DFT results

According to r2SCAN meta-GGA, the Sb<sub>Ir</sub> defect in Ba<sub>4</sub>IrO<sub>6</sub> (space group R-3c) (1 out of 4) has an a of 10.27 angstrom, a cell length c of 12.69 angstrom, an average bond length at the dopant site (6 nearest neighbors) of 2.032 angstrom and a change in cell volume per atom of 1.016 %.
According to r2SCAN meta-GGA, Pt<sub>3</sub>Ni<sub>3</sub>Ge<sub>4</sub> (space group Amm2) has an a of 7.328 angstrom, a b of 3.361 angstrom and a cell length c of 11.76 angstrom.
According to r2SCAN meta-GGA, the Sn<sub>Nb</sub> defect in NbRh<sub>3</sub> (space group Pm-3m) (doped with 25% tin) has an a of 3.880 angstrom, an average bond length at the dopant site (12 nearest neighbors) of 2.777 angstrom and a change in cell volume per atom of 1.102 %.
At the r2SCAN meta-GGA level, Ra<sub>2</sub>LaOsO<sub>6</sub> (space group Fm-3m) (remark: not the ground state) shows an a of 8.675 angstrom.
At the r2SCAN meta-GGA level, the As<sub>S</sub> defect (site 2 of 3) in Pb<sub>5</sub>SnS<sub>3</sub>Se<sub>3</sub> (space group P3m1) (doped with 8.33% arsenic) shows an a of 4.274 angstrom, a cell length c of 20.98 angstrom, an average bond length at the dopant site (6 nearest neighbors) of 2.929 angstrom and a change in cell volume per atom of -0.106 %.
According to r2SCAN meta-GGA, Ca substituting for Ba in Ba2Au3SnSb4 (space group C222) (1 in 6) (remark: doubtful: the cells may differ in a second way, such as a distortion that only some of them made, so their differences needn't come from the stated change) has an a of 7.204 angstrom, a b of 7.381 angstrom, a cell length c of 10.73 angstrom, an average bond length at the dopant site (18 nearest neighbors) of 3.735 angstrom and a change in cell volume per atom of 0.546 %.
At the r2SCAN meta-GGA level, Cu<sub>14</sub>AlSn (space group Amm2) shows an a of 8.349 angstrom, a b of 5.448 angstrom and a cell length c of 8.678 angstrom.
At the r2SCAN meta-GGA level, GaAl<sub>3</sub>B<sub>4</sub>N<sub>8</sub> (space group Cm) shows an a of 19.23 angstrom, a b of 2.844 angstrom and a cell length c of 4.981 angstrom.
According to r2SCAN meta-GGA, Hf<sub>3</sub>RhCo<sub>2</sub> (space group Cmmm) has an a of 4.491 angstrom, a b of 13.39 angstrom, a cell length c of 3.172 angstrom, a ρ<sub>calc</sub> of 13.16 g/cm^3, a mean nearest-neighbour distance of 2.706 angstrom and a minimum atomic pair distance r<sub>min</sub> of 2.689 angstrom.
According to r²SCAN+D3(BJ), demicheleite-(Br) (BiSBr) has an a of 8.233 angstrom, a b of 4.060 angstrom and a cell length c of 9.855 angstrom. Experimentally, BiSBr (Pnma) has a = 8.155, b = 4.064, c = 9.86 Å (powder X-ray diffraction, on the paper's own axes).
According to HSE06 hybrid DFT, Ba<sub>2</sub>Lu<sub>2</sub>O<sub>5</sub> (space group Ima2) has an a of 16.54 angstrom, a b of 6.326 angstrom and a cell length c of 6.145 angstrom.
According to GGA-PBEsol, KBr<sub>3</sub> (space group P-1) has an a of 6.513 angstrom, a b of 6.705 angstrom, a cell length c of 8.148 angstrom, a ρ<sub>calc</sub> of 3.083 g/cm^3, a mean nearest-neighbour distance of 2.739 angstrom and a minimum atomic pair distance r<sub>min</sub> of 2.559 angstrom.
According to HSE06 hybrid DFT, the Ni<sub>Mg</sub> defect in MgCN<sub>2</sub> (space group R-3m) (1 out of 16) has an a of 3.268 angstrom, a cell length c of 14.08 angstrom, an average bond length at the dopant site (6 nearest neighbors) of 2.162 angstrom and a change in cell volume per atom of -0.517 %.
At the HSE06 hybrid DFT level, the Hf<sub>Bi</sub> defect (3-fold site) in CaBi<sub>2</sub>TiO<sub>6</sub> (space group R3) (1 out of 6) shows an a of 5.761 angstrom, a cell length c of 14.37 angstrom, an average bond length at the dopant site (3 nearest neighbors) of 2.085 angstrom and a change in cell volume per atom of -2.723 %.
At the GGA-PBEsol level, Pb<sub>5</sub>SSe<sub>4</sub> (space group I4/m) shows an a of 9.582 angstrom and a cell length c of 6.070 angstrom.
According to r2SCAN meta-GGA, the Ca<sub>In</sub> defect in rhombohedral In<sub>2</sub>O<sub>3</sub> (1 out of 16) has an a of 5.523 angstrom, a cell length c of 14.62 angstrom, an average bond length at the dopant site (6 nearest neighbors) of 2.320 angstrom and a change in cell volume per atom of 0.996 %.
At the r2SCAN meta-GGA level, the Ga<sub>Pt</sub> defect in Pt<sub>2</sub>Al<sub>3</sub> (space group P-3m1) (1 out of 18) shows an a of 4.232 angstrom, a cell length c of 5.169 angstrom, an average bond length at the dopant site (11 nearest neighbors) of 2.762 angstrom and a change in cell volume per atom of 0.592 %.
At the r2SCAN meta-GGA level, In2Al5As7 (space group R3m) shows an a of 4.098 angstrom and a cell length c of 70.43 angstrom.
At the r2SCAN meta-GGA level, Sc<sub>3</sub>SnO (space group P4/mbm) shows an a of 6.146 angstrom, a cell length c of 4.673 angstrom, a ρ<sub>calc</sub> of 5.072 g/cm^3, a mean nearest-neighbour distance of 2.380 angstrom and a minimum atomic pair distance r<sub>min</sub> of 2.209 angstrom.
At the r2SCAN meta-GGA level, the Se<sub>S</sub> defect (4-fold site) in MgTi<sub>4</sub>S<sub>8</sub> (space group R-3m) (doped with 12.5% selenium) shows an a of 6.887 angstrom, a cell length c of 18.68 angstrom, an average bond length at the dopant site (4 nearest neighbors) of 2.603 angstrom and a change in cell volume per atom of 2.099 %.
At the r2SCAN meta-GGA level, the Sb<sub>Te</sub> defect (site 1 of 6) in MgCd<sub>3</sub>Hg<sub>2</sub>Te<sub>6</sub> (space group P1) (1 out of 12) shows an a of 4.609 angstrom, a b of 8.052 angstrom, a cell length c of 12.21 angstrom, an average bond length at the dopant site (4 nearest neighbors) of 2.769 angstrom and a change in cell volume per atom of -0.294 %.
At the GGA-PBEsol level, a (110) film of VPt8 (about 12 Å thick) shows an a of 3.861 angstrom, a b of 11.72 angstrom, a mean nearest-neighbour distance of 2.647 angstrom and a vertical height h between the lowest and highest atoms of 9.605 angstrom.
According to HSE06 hybrid DFT, K2PbSeTe (space group P21/m) has an a of 9.460 angstrom, a b of 4.578 angstrom, a cell length c of 9.918 angstrom, a ρ<sub>calc</sub> of 3.905 g/cm^3, a mean nearest-neighbour distance of 2.992 angstrom and a conventional-cell β of 103.1 deg.
According to r2SCAN meta-GGA, SrGa<sub>2</sub>Si<sub>2</sub> (space group P-3m1) has an a of 4.175 angstrom, a cell length c of 7.418 angstrom, a ρ<sub>calc</sub> of 4.201 g/cm^3, a mean nearest-neighbour distance of 2.624 angstrom and a minimum atomic pair distance r<sub>min</sub> of 2.483 angstrom.
According to r2SCAN meta-GGA, the Se<sub>Cu</sub> defect in delafossite ScCuO<sub>2</sub> (space group R-3m) (1 out of 7) has an a of 3.203 angstrom, a cell length c of 17.31 angstrom, an average bond length at the dopant site (2 nearest neighbors) of 2.035 angstrom and a change in cell volume per atom of 0.802 %.
At the r2SCAN meta-GGA level, the Pb<sub>Al</sub> defect in TiMnFeAl (space group F-43m) (1 out of 8) (remark: doubtful) shows an a of 6.090 angstrom, an average bond length at the dopant site (8 nearest neighbors) of 2.734 angstrom and a change in cell volume per atom of 2.711 %.
According to GGA-PBEsol, Ti2VO4 (space group Fdd2) has an a of 9.469 angstrom, a b of 10.01 angstrom, a cell length c of 5.785 angstrom, a ρ<sub>calc</sub> of 5.104 g/cm^3, a mean nearest-neighbour distance of 2.000 angstrom and a minimum atomic pair distance r<sub>min</sub> of 1.980 angstrom.
At the r2SCAN meta-GGA level, the C<sub>O</sub> defect in anti-ThCr2Si2-type La<sub>2</sub>BiO<sub>2</sub> (1 out of 10) shows an a of 4.101 angstrom, a cell length c of 14.76 angstrom, an average bond length at the dopant site (4 nearest neighbors) of 2.345 angstrom and a change in cell volume per atom of 4.936 %.
At the r2SCAN meta-GGA level, the Al<sub>Si</sub> defect in Fe-langasite Sr<sub>3</sub>Fe<sub>3</sub>Si<sub>2</sub>NbO<sub>14</sub> (1 out of 6) (remark: not the ground state) shows an a of 8.309 angstrom, a cell length c of 5.145 angstrom, an average bond length at the dopant site (4 nearest neighbors) of 1.763 angstrom and a change in cell volume per atom of -0.105 %.
According to GGA-PBEsol, the Sn<sub>Ir</sub> defect in IrAl<sub>3</sub> (space group P6<sub>3</sub>/mmc) (doped with 25% tin) has an a of 4.254 angstrom, a cell length c of 8.603 angstrom, an average bond length at the dopant site (11 nearest neighbors) of 3.202 angstrom and a change in cell volume per atom of 10.49 %.
According to r2SCAN meta-GGA, the Sb<sub>P</sub> defect (next to 4 Al) in GaAl<sub>2</sub>P<sub>3</sub> (space group P6<sub>3</sub>mc) (1 out of 18) has an a of 3.880 angstrom, a cell length c of 19.18 angstrom, an average bond length at the dopant site (4 nearest neighbors) of 2.589 angstrom and a change in cell volume per atom of 2.099 %.
According to r2SCAN meta-GGA, the Sb<sub>W</sub> defect in alpha-WP<sub>2</sub> (1 out of 12) has an a of 8.584 angstrom, a b of 3.335 angstrom, a cell length c of 7.370 angstrom, an average bond length at the dopant site (11 nearest neighbors) of 2.904 angstrom and a change in cell volume per atom of 3.779 %.